Simulation summary

Compound & Symmetry & Case & Theory & Remark & Result & experiment \\
\hline
palladium(II) selenide (PdSe) & P4$_{2}$/m & - & RPBE & - & density of electronic states g(E) within roughly 0.4 eV on either side of the Fermi level 0.206 states/eV per atom & - \\
CdMnHf$_{2}$O$_{6}$ & Pmc2$_{1}$ & - & PBE+U & - & calculated band gap on the k-point mesh, which may exceed the true gap (0 if below 0.1 eV) 2.64 eV & - \\
ordered AlSb$_{0.75}$P$_{0.25}$ & P$\bar{4}$3m & [111] axis strained uniaxially by +1% & PBE+D3 & - & volume per atom 27.1 Å^3/atom & - \\
CaCu$_{2}$SnSe$_{4}$ & I$\bar{4}$ & - & PBE+D3 & - & formation energy -0.59 eV per atom & - \\
anatase TiO2 & I41/amd & -3% biaxial strain in the (110) plane & r2SCAN+rVV10 & - & strain energy per atom 15.67 meV atom⁻¹; average of the two in-plane principal stresses (tension taken as positive) -7.089 GPa & - \\
barium (Ba) & I4/mmm & - & DFT-LDA & - & incompressibility 12 GPa & Ba (Im-3m): bulk modulus = 10.3 GPa (300 K) \\
YGaN$_{2}$ & P$\bar{4}$m2 & [001] axis strained uniaxially by +1.5% & GGA-PBE & - & reciprocal of the direction-averaged inverse hole effective mass 1.457 m0; strain energy per atom 0.822 meV atom⁻¹; uniaxial stress (tension positive) 1.249 GPa & - \\
SrSi2 & P-3m1 & on the lattice of CaSi2 & GGA-PBE & - & basal-plane resistivity scaling figure of merit (ρ$_{0λ}$) 25.03 10⁻¹⁶ Ω m²; ρ$_{0λ}$ along c 36.40 10⁻¹⁶ Ω m² & - \\
Li$_{2}$Cu$_{2}$MoS$_{4}$ & I$\bar{4}$2m & - & PET-OMat-S (machine-learned potential) & - & lowest zone-centre optic mode frequency (negative when imaginary) 76.74 cm-1 & - \\
ordered PbS$_{0.25}$Se$_{0.75}$ & Pmmm & - & GGA-PBE & - & incompressibility 48 GPa & - \\
chalcopyrite AGSe & I$\bar{4}$2d & - & r²SCAN & - & volume per atom 24.9 Å^3/atom & volume = 24.26 Å³/atom (diffraction) \\
In3Ga2P4As & Imm2 & - & GGA-PBEsol & - & a 4.049 Å; cell length b 4.060 Å; cell parameter along the c axis 28.84 Å; calculated density 4.782 g/cc; mean NN distance 2.456 Å & - \\
ScZnTlC$_{2}$ & P$\bar{4}$m2 & - & GGA-PBE & doubtful & density of electronic states g(E) within roughly 0.2 eV on either side of the Fermi level 0.216 states/eV per atom & - \\
K$_{3}$PS$_{2}$Se$_{2}$ & Fmm2 & - & r²SCAN & - & lowest zone-centre optic mode frequency (negative when imaginary) 61.56 cm-1 & - \\
rubidium fluoride (RbF) & - & two-dimensional crystal & GGA-PBEsol & doubtful & reciprocal of the direction-averaged inverse hole effective mass 1.742 m0 & - \\
B3N2As & P-6m2 & on the lattice of B3N2P & vdW-DF & - & density of electronic states g(E) within roughly 0.4 eV on either side of the Fermi level 0.173 states/eV per atom & - \\